Within r2SCAN, tetragonal Sr2RhH5 (space group No. 107) is found to have a calculated min. direct gap of 0.83 eV.

Within HSE06, orthorhombic POCl3 (space group No. 62) is found to have a calculated min. direct gap of 6.19 eV.

Tm3ScS6 (space group R-3) was studied in r2SCAN (remark: 4f levels left out), where its calculated min. direct gap equals 2.87 eV.

tetragonal RbNa2NbO4 (space group No. 121) was studied in r2SCAN, where its calculated min. direct gap equals 4.89 eV.

trigonal CsKZrF6 (space group No. 156) was studied in HSE06, where its calculated min. direct gap equals 9.17 eV.

orthorhombic Rb2Au2Hg (space group No. 72) was studied in PBE, where its calculated min. direct gap equals 0.86 eV.

orthorhombic LaBS3 (space group No. 33) was studied in HSE06, where its calculated min. direct gap equals 3.49 eV, its density ρ equals 3.86 g/cm³ and its energy relative to competing phases equals -35 meV/atom. Measurements on it find a band gap of 2.9 eV (powder, diffuse reflectance).

Within HSE06, cubic LiAlSiI3Br5 (space group No. 198) is found to have a calculated min. direct gap of 4.07 eV.

rhombohedral FeTiO3 (space group No. 148) (treated as non-magnetic) was studied in r²SCAN+U, where its calculated min. direct gap equals 1.81 eV.

Within HSE06, rhombohedral CsSbBr6 (space group No. 148) is found to have a calculated min. direct gap of 2.13 eV.

monoclinic Rb3YF6 (space group No. 14) was studied in HSE06, where its calculated min. direct gap equals 8.51 eV.

Within HSE06+D3, cubic ZnGa2Se4 (space group No. 227) is found to have a calculated min. direct gap of 1.68 eV and a density ρ of 5.87 g/cm³. In experiments on ZnGa2Se4 (defect chalcopyrite (uncertain)), the density is 5.21 g/cm³. In experiments on ZnGa2Se4 (defective stannite, I-42m), the band gap is 2.32 eV (single crystal, 298 K, optical absorption).

Ba2MnTeO6 (space group Fm-3m) was studied in HSE06, where its calculated min. direct gap equals 2.56 eV and its density ρ equals 6.62 g/cm³.

Within r2SCAN, tetragonal NaBiS2 (space group No. 141) is found to have a calculated min. direct gap of 1.14 eV. As measured, NaBiS2 (alloy, Fm-3m) has a band gap of 1.4 eV (nanostructure, optical absorption).

Within r²SCAN+D3, orthorhombic Ca(OH)2·H2O (space group No. 26) is found to have a calculated min. direct gap of 5.38 eV.

Within PBE0, LaF3 (space group P63/m) is found to have a calculated min. direct gap of 10.56 eV and a density ρ of 4.89 g/cm³. Measurements on LaF3 (P-3c1) find a band gap of 9.7 eV and a density of 6 g/cm³.

Within HSE06, hexagonal NiO2 (space group No. 186) is found to have a calculated min. direct gap of 2.77 eV.

monoclinic CsH2PO4 (space group No. 4) was studied in HSE06, where its calculated min. direct gap equals 7.16 eV.

monoclinic Na3AuP2 (space group No. 15) (treated as non-magnetic) was studied in PBE, where its calculated min. direct gap equals 0.61 eV.

EuBi2O4Cl (space group P4/mmm) was studied in PBE, where its calculated min. direct gap equals 0.16 eV.

MnCuP (space group F-43m) was studied in r²SCAN+rVV10, where its calculated min. direct gap equals 0.60 eV.

rhombohedral CaZr3Se6Cl2 (space group No. 166) was studied in HSE06, where its calculated min. direct gap equals 1.88 eV.

Tl2Mg2Pt3Se6 (space group R-3m) was studied in HSE06, where its calculated min. direct gap equals 1.81 eV.

tetragonal PdF2 (space group No. 141) was studied in r2SCAN, where its calculated min. direct gap equals 1.95 eV.